Computed values

r2SCAN+D3(BJ)+SOC gives ThRu2Ge2(100) surface (space group I4/mmm, tetragonal) (film 4.2 angstroms in thickness) a work function of 4.46 eV.

PBE gives WRuO4(010) surface (space group Cmmm, orthorhombic) (film 6.8 angstroms in thickness) a work function of 5.56 eV.

PBE gives the (001) surface of RuO2 (space group P42/mnm) (6.2 Å film) a work function of 4.52 eV. Measurements on RuO2 (P42/mnm) find a work function of 4.95 eV (uniformly oxidised above 600 C).

PBEsol+D3 gives trigonal Te(0001) surface (film 15.9 angstroms in thickness) a work function of 4.43 eV. In the lab, Te (P3121) shows a work function of 4.73 eV (thermal work function).

PBE gives Ta3Ge5Si(001) surface (space group C2, monoclinic) (film 6.8 angstroms in thickness) a work function of 4.33 eV.

PBE+D3 predicts that Au(111) surface (film 14.1 angstroms in thickness) has a work function of 5.17 eV. In experiments on it, the work function is 5.5 eV ((111) face, two-photon photoemission).

PBE predicts that δ′-Ti2N(001) surface (film 8.8 angstroms in thickness) has a work function of 3.46 eV.

PBEsol predicts that marcasite-type FeP2(010) surface (space group Pnnm, orthorhombic) (film 14.0 angstroms in thickness) (remark: doubtful) has a work function of 5.21 eV.

PBE predicts that MnP-type PdGe(001) surface (film 12.4 angstroms in thickness) has a work function of 4.45 eV.

PBE gives CoNiSi4(11-20) surface (space group R-3m, rhombohedral) (film 3.8 angstroms in thickness) a work function of 4.64 eV.

PBEsol predicts that a film, in (001) orientation, of MoPt2 (~12 Å thick, outermost Pt replaced by Ni) has a work function of 5.15 eV.

LDA gives ordered Zr0.5Ti0.5Si(010) surface (space group P21/m, monoclinic) (film 5.5 angstroms in thickness) a work function of 4.14 eV.

PBEsol predicts that Sn(0001) surface (space group P63/mmc, hexagonal) (hydrogen-terminated film, 22.6 Å thick) has a work function of 4.47 eV.

RPBE gives Ir2NiSi6(100) surface (space group Immm, orthorhombic) (film 7.8 angstroms in thickness) a work function of 4.65 eV.

r2SCAN+rVV10 gives a nanosheet of 1T-TiSe2 (1 monolayer) a work function of 5.43 eV.

PBE predicts that WC-type NbN(11-20) surface (film 5.9 angstroms in thickness) has a work function of 4.01 eV. In experiments on NbN (phase not stated), the work function is 3.92 eV.

r2SCAN predicts that a nanosheet of Mo3ReS8 has a work function of 4.54 eV.

PBE gives the (010) surface of In2AsSb (space group Cm) (8.5 Å film) a work function of 4.28 eV.

LDA predicts that a nanosheet of SbVC2 (space group R3m, rhombohedral) (number of layers: 4) (remark: doubtful) has a work function of 6.00 eV.

revPBE gives the (100) surface of RuPtGeSi (space group P21) (9.6 Å film) a work function of 4.31 eV.

PBE gives a sheet of SnGeTe4 a work function of 5.07 eV.

PBE predicts that PdNiSi2(100) surface (space group Pmn21, orthorhombic) (film 8.5 angstroms in thickness) has a work function of 4.56 eV.

rev-vdW-DF2 gives a sheet of graphite (C) (space group P63/mmc) (5 layers) a work function of 4.46 eV. In experiments on C (graphene, P63/mmc), the work function is 4.39 eV (monolayer, threshold X-PEEM).

PBE predicts that a (11-20) film of TaN (about 10 Å thick, with W for the outermost Ta) has a work function of 4.74 eV.